Calculated properties

At the PET-OMat-S+D3(BJ) (machine-learned potential) level, ordered NaPbCl₁.₅I₁.₅ (P4̄m2, No. 115) shows a volume of 42 Å^3/atom.
According to PET-OMat-S (machine-learned potential), NaFeP2S7 (C2) has a volume of 25 Å^3/atom.
At the PET-OMAD-S (machine-learned potential) level, Cd2HgZnS4 (P3m1) shows a volume of 23 Å^3/atom.
At the GGA-PBEsol level, NbMoPt₆ (P6̄m2, No. 187) (uniaxial strain ε = +1% along [0001]) shows a volume of 15 Å^3/atom.
At the PET-OMAD-S (machine-learned potential) level, TiZr₂N₃ (P3̄m1, No. 164) shows a volume of 11 Å^3/atom.
At the rev-vdW-DF2 level, MnSnN2 (P3m1) (-1.5% biaxial strain in the (0001) plane) shows a volume of 14 Å^3/atom.
According to GFN1-xTB (tight binding), Ge₂SiC (P4̄m2, No. 115) (biaxially strained by +2% in the (001) plane) has a volume of 18 Å^3/atom.
According to MACE-MPA-0 (machine-learned potential), Y₂Ga₂AlN₅ (I4mm, No. 107) has a volume of 12 Å^3/atom.
At the MACE-MPA-0 (machine-learned potential) level, As (Im-3m) (at 0.5 GPa) shows a volume of 19 Å^3/atom. In experiments on As (R-3m) at ambient pressure, the volume is 21.30 Å³/atom (4 K, diffraction).
At the PET-MAD-S 1.6 (machine-learned potential) level, TaGe (F4̄3m, No. 216) shows a volume of 25 Å^3/atom.
According to DFT-LDA, ordered Mg₀.₂₅Cd₀.₂₅Zn₀.₅Te (Cm, No. 8) has a volume of 30 Å^3/atom.
According to MACE-MPA-0 (machine-learned potential), ScTaO₄ (Cmc2₁, No. 36) (P = 5 GPa) has a volume of 13 Å^3/atom.
At the PET-OMat-S (machine-learned potential) level, Ni₂Cu₃ (C2/m, No. 12) (biaxially strained by -1.2% in the (001) plane) shows a volume of 11 Å^3/atom.
According to PET-OMAD-S (machine-learned potential), SbGaS2Te (Imm2) (at 2 GPa) has a volume of 27 Å^3/atom.
At the r2SCAN+D3(BJ) level, ordered GaTe₀.₂₅Se₀.₇₅ (P2/m, No. 10) shows a volume of 26 Å^3/atom.
At the rev-vdW-DF2 level, ordered WS₀.₂₅Se₁.₇₅ (P3m1, No. 156) shows a volume of 20 Å^3/atom.
At the DFT-LDA level, CuSn₅O₆ (P4mm, No. 99) (biaxially strained by -2.4% in the (001) plane) shows a volume of 16 Å^3/atom.
According to PET-OMat-S (machine-learned potential), PdNiGeSi (Pm, No. 6) (biaxially strained by +1.5% in the (001) plane) has a volume of 15 Å^3/atom.
At the DFT-LDA level, MoCoSi (F4̄3m, No. 216) shows a volume of 14 Å^3/atom.
According to PET-OMAD-S (machine-learned potential), Ge3SiO8 (P2/m) (+0.8% biaxial strain in the (010) plane) has a volume of 9 Å^3/atom.
According to PET-OMat-S (machine-learned potential), Au₂InSn (P4/mmm, No. 123) (remark: doubtful: it relaxed to a cell whose proportions differ from the given one's by over 8%) has a volume of 22 Å^3/atom.
At the GGA-PBEsol level, ordered RuGe₀.₁₂₅Si₀.₈₇₅ (Cm, No. 8) shows a volume of 13 Å^3/atom.
According to PBE+U, KCoZn₃F₉ (Cc, No. 9) has a volume of 18 Å^3/atom.
According to PET-OMat-S (machine-learned potential), Hf₂TiN₃ (Immm, No. 71) (biaxially strained by +0.8% in the (001) plane) has a volume of 11 Å^3/atom.